Task: estimate the r2SCAN+rVV10 result for the sodium gadolinium iodide Na3GdI6 [C2].
Answer: mean spins with what they induce (Gd) 7 μB

Task: estimate the r2SCAN+rVV10 result for the barium strontium copper antimonide BaSrCu2Sb2 [P-3m1].
Answer: calculated band gap 0.00 eV

Q: What does r2SCAN give for Fe2Co intermetallic [P4/mmm]?
A: The states at the Fermi level per eV per atom of its element (Fe 3d) is 0.35 and the states at the Fermi level per eV per atom of its element (Co 3d) is 0.19.

Q: What does r2SCAN give for the sodium bismuth plutonium sulfide Na4BiPu3S8 [R-3m]?
A: The electron mass (in the ab plane) is 8.5 m_e and the electron mass (along c) is 33 m_e.

Task: estimate the r2SCAN+rVV10 result for Cs2Na2ThSe4 [C2/m].
Answer: mean Bader basin volume (Cs) 40.1 Å³, mean Bader basin volume (Na) 9.5 Å³, mean Bader basin volume (Th) 22.9 Å³ and mean Bader basin volume (Se) 42.7 Å³

Task: estimate the r2SCAN+rVV10 result for La4PSe3 [I4/mmm].
Answer: width of hyperbolic range 0.00 eV and mean interband ε2 from 800 to 2500 nm 2.1

Q: What does r2SCAN give for Nb4MoMn5 intermetallic [P4/mmm]?
A: The volume is 14.5 Å³/atom.

Q: What does r2SCAN give for Ni8Pt6Zn [P-1]?
A: The calculated band gap with spin-orbit coupling is 0.00 eV.

Q: What does r2SCAN give for the lanthanum lutetium silicide La2LuSi2 [P4/mbm]?
A: The mean Bader basin volume (La) is 24.9 Å³, the mean Bader basin volume (Lu) is 23.8 Å³ and the mean Bader basin volume (Si) is 29.1 Å³.

Q: What does r2SCAN give for the scandium zinc germanide Sc3Zn4Ge4 [C2/m]?
A: The resistivity times mean free path along worst axis is 30.2 ×10⁻¹⁶ Ω m².

Q: What does r2SCAN+rVV10 give for NH4SbCl6 [C2/c]?
A: The mean Bader charge (N) is -1.13 e, the mean Bader charge (H) is 0.49 e, the mean Bader charge (Sb) is 2.36 e and the mean Bader charge (Cl) is -0.53 e.

Task: estimate the r2SCAN+rVV10 result for C16H10 [P21/c].
Answer: volume 10.2 Å³/atom
In the lab, it shows a volume of 10.64 Å³/atom (100 K, diffraction).